Computed values

AlN (aluminum nitride)
functional: PET-OMat-S+D3(BJ) (machine-learned potential)
shear modulus (VRH average): 123.5 GPa
E_VRH: 306.2 GPa
elastic constant C11: 383.7 GPa
elastic constant C12: 131.3 GPa
elastic constant C13: 91.64 GPa
elastic constant C33: 369.0 GPa
experiment: shear modulus 130 GPa, Young's modulus 340 GPa (98% AlN ceramic), C11 390 GPa (hexagonal, single crystal, extracted by fitting measured SAW data, surface acoustic wave velocities), C12 149 GPa, C13 98.9 GPa (single crystal, 300 K), C33 389 GPa (wurtzite, 298 K)

WP (tungsten phosphide) in P-6m2
functional: r2SCAN
E_form: -0.41 eV/atom

3R-silver cobalt oxide
functional: optB88-vdW
volume per atom: 10.8 Å³ per atom

BaSrTi2O6 (BST50) in R3m, under biaxial strain of -1% in the (0001) plane
functional: r2SCANh
calculated lowest direct band-gap energy E_dir: 3.289 eV
experiment: BaSrTi2O6 (alloy, Pm-3m): smallest direct gap 3.96 eV (film, optical transmittance)